Calculated properties

LiNaO (P4/nmm), -1.6% (001) biaxial strain by PBEsol -> cell volume per atom 9.9 Å³ per atom
ZrSi (Pnma), lattice parameters set to IrSi values by PBEsol -> average nearest-neighbor distance ⟨dNN⟩ 2.400 Å, ⟨dNN⟩ (Zr site, 6-fold coordination) 2.555 Å
Ba₂TiNbO₆ (P4/mmm) by SCAN -> cell volume per atom 13.3 Å³ per atom
NbVO₅ (Cm), -3.6% biaxial strain in (001), no Poisson relaxation by mBJ (remark: doubtful) -> harmonic average of the effective mass of holes over crystal directions 2.362 m_e
hexagonal La2O3 (P-3m1) by LAK -> cell volume per atom 17.0 Å³ per atom [measured: La2O3 (Ia-3): volume 18.62 Å³/atom (diffraction)]
YNiGa₃ (Cmmm) by PBE (remark: doubtful) -> electronic DOS in a window of about ±0.2 eV centered on the Fermi energy 0.535 states/eV per atom
MnFePtCo₅ (Pmmm), uniaxial [010] strain of +2%, laterally clamped by SCAN -> magnetization M 2.03 μB/atom
PbGeP₂ (P3m1), -3.6% biaxial strain in (0001), no Poisson relaxation by r²SCAN+D3(BJ) -> average nearest-neighbor distance ⟨dNN⟩ 2.377 Å, shortest bond length from P to its first coordination sphere 2.278 Å, longest P bond length in the first coordination shell 2.350 Å
Cr₃MnSi₄ (R3), +0.8% (0001) biaxial strain by PBE (remark: doubtful) -> highest spin magnetic moment among all atomic sites 1.102 μ_B
PdSn4 (Ccce) by r²SCAN+rVV10 (remark: doubtful) -> electronic DOS in a window of about ±0.2 eV centered on the Fermi energy 0.317 states/eV per atom
As2O5 (Cmmm) by MACE-MPA-0 (machine-learned potential) -> cell volume per atom 11.6 Å³ per atom [measured: As2O5 (P212121): volume 12.07 Å³/atom (diffraction)]
WCoSi (Amm2), uniaxial [010] strain of +1.6%, laterally clamped by PET-OMAD-S (machine-learned potential) -> E_strained − E_unstrained 3.908 meV/atom, uniaxial stress (tension positive) 6.314 GPa
ZnZrO₂Br₂ (P4mm) by PBE+D3(BJ) -> minimum optical phonon frequency ω_min at the Γ point (imaginary modes negative) -77.16 cm-1
LiAg3 (P63/mmc), +3% biaxial strain in the (0001) plane by PBE+D3(BJ)-ATM -> electronic DOS g(EF) 0.296 states/eV per atom, E_strained − E_unstrained 10.91 meV/atom, direction-averaged in-plane stress σip (positive for tension) 3.492 GPa
HfZr₄O₁₀ (I4/m), +1.5% biaxial strain in (100), no Poisson relaxation by SevenNet-l3i5 (machine-learned potential) -> minimum optical phonon frequency ω_min at the Γ point (imaginary modes negative) -36.10 cm-1
InGaPAs (Cm) by PBEsol (remark: doubtful: the gap is so narrow that the bands may be crossed or inverted) -> computed band gap 0.08 eV